Simulation summary

According to r2SCAN+D4, a neutral Li vacancy (site 1 of 2) in Cs2Li3GaO4 (Ibam) (calculated in a cell of 40 atoms) has a calculated width of the largest electronic gap close to EF of 4.608 eV and a calculated energy of the lowest unoccupied state relative to the highest occupied state of 0.000 eV.

At the B1WC level, Li5NBr2 (Immm) shows a calculated width of the largest electronic gap close to EF of 3.253 eV and a calculated energy of the lowest unoccupied state relative to the highest occupied state of 3.253 eV.

At the hybrid DFT (HSE06) level, a neutral I vacancy (site 2 of 4) in TlAlI4 (P2_1/c) (calculated in a cell of 24 atoms) shows a calculated width of the largest electronic gap close to EF of 1.831 eV, a calculated energy of the lowest unoccupied state relative to the highest occupied state of 1.831 eV, a total spin magnetic moment of the cell of 1 Bohr magnetons and a largest atomic spin magnetic moment of 0.313 Bohr magnetons.

According to hybrid DFT (HSE06), ferroelectric LiTaO3 (R3c) has a calculated width of the largest electronic gap close to EF of 5.407 eV and a calculated energy of the lowest unoccupied state relative to the highest occupied state of 5.407 eV. Experimentally, LiTaO3 (R3c) has a band gap of 4.53 eV (powder, diffuse reflectance).